DFT results

Calculations on 2H-SiC (P6₃mc, #186) with DFT-PBE yield a theoretical lowest direct bandgap of 3.942 eV. Measurements on SiC (cubic, F-43m) find a smallest direct gap of 6.0 eV (300 K).
With DFT-HSE06, we obtain for scandium aluminum gallium nitride (ScAlGaN₃) (P3m1, #156) a theoretical lowest direct bandgap of 3.237 eV.
Calculations on MgZnSSe (P3m1, #156) (-0.8% uniaxial strain along [0001]) with DFT-PBEsol yield a theoretical lowest direct bandgap of 1.873 eV.
Calculations on α-InI₃O₉ with DFT (LDA) (remark: doubtful: it relaxed to a cell whose proportions differ from the given one's by over 8%) yield a theoretical lowest direct bandgap of 2.260 eV.
Calculations on TiSiC₂ (P6₃mc, #186) (-4.5% uniaxial strain along [1-100], other dimensions held) with PW91 yield a theoretical lowest direct bandgap of 0.807 eV.
Calculations on MgCdZn2S4 (Pm) (+3% biaxial strain in the (001) plane, other dimensions held) with HSE06@PBE yield a theoretical lowest direct bandgap of 2.683 eV.
Calculations on lanthanum yttrium aluminum oxide (LaYAl₂O₆) (I4̄2m, #121) (at 16 GPa) with HSE06@PBE yield a theoretical lowest direct bandgap of 5.491 eV.
Calculations on lead beryllium sulfide (PbBeS₂) (P6̄m2, #187) with DFT-HSE06 yield a theoretical lowest direct bandgap of 1.720 eV.
Calculations on rhombohedral WS₂ with WC yield a theoretical lowest direct bandgap of 1.876 eV. Experiment gives it a smallest direct gap of 2.06 eV (3R, 77 K, A exciton transition energy, exciton binding not added).
Calculations on HfO2 (P42/nmc) (+2% biaxial strain in the (001) plane) with GW (G0W0 from PBE) yield a theoretical lowest direct bandgap of 5.866 eV. Measurements on unstrained HfO2 (monoclinic, P21/c) find a smallest direct gap of 5.61 eV (powder, 300 K, diffuse reflectance).
Calculations on potassium tantalum niobium oxide (K₂TaNbO₆) (P4/mmm, #123) (+3% uniaxial strain along [100]) with DFT (LDA) yield a theoretical lowest direct bandgap of 1.942 eV.
With GW (G0W0 from LDA), we obtain for LiCl (P63mc) (-0.8% biaxial strain in the (0001) plane) a theoretical lowest direct bandgap of 8.940 eV. Measurements on unstrained LiCl (NaCl structure, Fm-3m) find a band gap of 9.5 eV (approximate value).
Calculations on barium aluminum zirconium oxide (BaAl₂ZrO₆) (Imm2, #44) with HSE06@PBE yield a theoretical lowest direct bandgap of 5.251 eV.
Calculations on BaTiO3 (Amm2) with DFT-r2SCAN yield a theoretical lowest direct bandgap of 3.414 eV. In experiments on BaTiO3 (tetragonal, P4mm), the smallest direct gap is 3.05 eV (single crystal, 298 K, from k^2 extrapolation, optical absorption edge).
Calculations on Al₃As₂Sb (P3m1, #156) (on the lattice of Ga3As2Sb) with DFT-PBEsol yield a theoretical lowest direct bandgap of 0.711 eV.
With HSE06@PBE, we obtain for potassium fluoride (KF) (Fm3̄m, #225) a theoretical lowest direct bandgap of 8.446 eV. In the lab, it shows a band gap of 11.0 eV (rock-salt, approximate).
Calculations on Hf₃GeO₈ (P2/m, #10) with DFT (LDA) yield a theoretical lowest direct bandgap of 2.079 eV.
With TASK, we obtain for B₃Sb₂As (Imm2, #44) a theoretical lowest direct bandgap of 1.683 eV.
Calculations on magnesium cadmium zinc oxide (MgCdZnO₃) (P3m1, #156) (+2% biaxial strain in the (11-20) plane, other dimensions held) with DFT-PBEsol yield a theoretical lowest direct bandgap of 0.833 eV.
With HSE06@PBE, we obtain for cristobalite-type GeO₂ (P4₁2₁2, #92) a theoretical lowest direct bandgap of 5.094 eV. Measurements on GeO2 (rutile, P42/mnm) find a band gap of 4.68 eV (10 K, optical absorption).
With HSE06@PBE, we obtain for rubidium platinum carbide (Rb₂PtC₂) (P3̄m1, #164) a theoretical lowest direct bandgap of 1.893 eV.
With GW (G0W0 from PBE), we obtain for lithium scandium fluoride (LiScF₄) (R3̄m, #166) (+3% shear strain between [0001] and [1-100]) a theoretical lowest direct bandgap of 10.29 eV.
Calculations on SbTaF8 (Cmmm) with HSE06@PBE yield a theoretical lowest direct bandgap of 4.130 eV.
Calculations on ZrTi3O8 (Cm) (+1% uniaxial strain along [100]) with DFT-PBE yield a theoretical lowest direct bandgap of 2.663 eV.
With mBJ, we obtain for magnesium zinc oxide (MgZn₂O₃) (Imm2, #44) (+3% biaxial strain in the (001) plane) a theoretical lowest direct bandgap of 3.235 eV. In the lab, MgZn2O3 (alloy, P63mc) shows a band gap of 3.99 eV (film, optical transmission).
With HSE06@PBE, we obtain for cesium aluminum oxide (CsAlO₂) (Fd3̄m, #227) a theoretical lowest direct bandgap of 6.229 eV.
With HSEsol, we obtain for Cu2O (Pn-3m) (+3% uniaxial strain along [111]) a theoretical lowest direct bandgap of 1.983 eV. When unstrained Cu2O (Pn-3m) is measured, the band gap is 2.17 eV.
With DFT-PBE, we obtain for ordered Sn₀.₂₅Si₀.₇₅C (P3m1, #156) (+0.75% biaxial strain in the (0001) plane) a theoretical lowest direct bandgap of 2.619 eV.
With DFT (LDA), we obtain for Rb₂AgInCl₆ double perovskite (Fm3̄m, #225) (on the lattice of Cs2AgInCl6) a theoretical lowest direct bandgap of 0.693 eV.
Calculations on ordered ZnS₀.₅Se₀.₅ (P3m1, #156) (-0.75% uniaxial strain along [0001]) with DFT-PBE yield a theoretical lowest direct bandgap of 1.435 eV.
Calculations on 2H-WSe2 (P63/mmc) (+1.5% shear strain between [1-100] and [0001]) with B3PW91 yield a theoretical lowest direct bandgap of 2.598 eV. In the lab, unstrained WSe2 (P63/mmc) shows a smallest direct gap of 1.62 eV (spectroscopic ellipsometry).
Calculations on lead aluminum hafnium oxide (PbAl₂HfO₆) (Imm2, #44) (-3% biaxial strain in the (010) plane, other dimensions held) with HSE06@PBE yield a theoretical lowest direct bandgap of 4.809 eV.